* L10-ordered MnGa: LDA V/N 12.2 Å^3/atom
* TiMoC (P3m1): PET-OMat-S (machine-learned potential) lowest zone-center optical phonon frequency (negative if imaginary) 191.6 cm^-1
* zinc-blende GaSb (F-43m), (110) surface, 13.0 Å film: LDA E_vac − E_VBM 4.60 eV [observed: ionisation energy 4.91 eV ((110) face)]
* La2GeBr2 (R-3m), sheet, 1 layer: PBE0@PBE calculated minimum direct energy gap 1.510 eV
* δ′-NbN: PBEsol a-axis lattice constant 2.958 Å, c lattice constant 5.511 Å, crystal density 8.499 g/cm³, mean NN distance 2.195 Å, shortest nearest-neighbor distance 2.195 Å [observed: a = 2.967, c = 5.538 Å (B8_1); NbN (δ, cubic, B1 (rock-salt), Fm-3m): density 8.2 g/cm³ (directly measured density)]
* Hf3ZrS12, sheet: PBEsol E_vac − E_VBM 5.91 eV
* Al2Cu (Immm), (001) surface, 8.3 Å film: PBEsol surface formation energy 1.07 J/m2
* Y2AlSi2 (Immm), (100) surface, 4.1 Å film: LDA (remark: doubtful: it includes the strain energy of another functional's geometry) surface formation energy 1.58 J/m2